Q: What does r²SCAN+rVV10 give for hexagonal Ga2TeSe [P-6m2, No. 187]?
A: The bulk modulus K is 29 GPa.

Q: What does r2SCAN meta-GGA give for hexagonal CdZr2N [P6_3/mmc, No. 194]?
A: The shear modulus G is 77 GPa and the Young's modulus of elasticity is 193 GPa.

Task: estimate the HSE06 hybrid DFT result for c-boron monophosphide.
Answer: calculated energy band gap 1.96 eV
As measured, it has a band gap of 2.1 eV.

Q: What does r2SCAN meta-GGA give for triclinic In4Mg5Li [P-1, No. 2]?
A: The net magnetic moment μ is 0.00 Bohr magnetons per atom.

Q: What does r2SCAN meta-GGA give for W3Fe3C [Fd-3m]?
A: The formation enthalpy is 0.04 eV/atom.

Q: What does r2SCAN meta-GGA give for triclinic W5CrLa36O72 [P-1, No. 2]?
A: The formation enthalpy is -3.46 eV/atom.

Task: estimate the DD-RSH-CAM with spin-orbit coupling result for β-Sr2SiO4 [P21/c].
Answer: calculated energy band gap 8.30 eV

Task: estimate the an optimally tuned hybrid (PBE-based) result for tetragonal GaInAg2S4 [I-4, No. 82].
Answer: tuned percentage of short-range HF exchange 27.2 % and spread Ω of the Wannier function used in the optimal tuning 2.17 Å²

Q: What does r2SCAN meta-GGA give for monoclinic Sn2Au3Ca(40-1) [C2/m, No. 12] (remark: perhaps lowered by a distortion)?
A: The E_surf is 0.62 J/m².

Q: What does r²SCAN+rVV10 give for orthorhombic AuRbSe [Cmcm, No. 63]?
A: The shear modulus G is 8 GPa and the Young's modulus of elasticity is 21 GPa.

Task: estimate the the study of a defect (r²SCAN, against HSE06's band edges) result for Na at an interstitial site in tetragonal Ga2SiSe [I-42d, No. 122].
Answer: ΔHf of the defect at EF = E_VBM + Eg/2 in its most favorable growth limit 1.89 eV and formation energy of the interstitial with the Fermi level at midgap, referenced to the pure element 0.41 eV

Q: What does r2SCAN meta-GGA give for orthorhombic CoCaC2(111) [Amm2, No. 38]?
A: The E_surf is 1.30 J/m².

Task: estimate the r2SCAN meta-GGA result for orthorhombic Sc3SeS2 [Immm, No. 71].
Answer: net magnetic moment μ 0.00 Bohr magnetons per atom

Task: estimate the r2SCAN meta-GGA result for orthorhombic In2Sr2O5 [Pnma, No. 62].
Answer: donor level depth EC − ED (hydrogenic model) 37.5 meV, effective donor Bohr radius aD 15.0 Å and effective static dielectric constant seen by a point charge 12.7

Task: estimate the r2SCAN meta-GGA result for monoclinic CrHg7Cs8H8F48 [Cm, No. 8].
Answer: shear modulus G 7 GPa and Young's modulus of elasticity 19 GPa

Task: estimate the r2SCAN meta-GGA result for tetragonal Hg4MgTe5 [I-4, No. 82].
Answer: volume 35.1 A^3/atom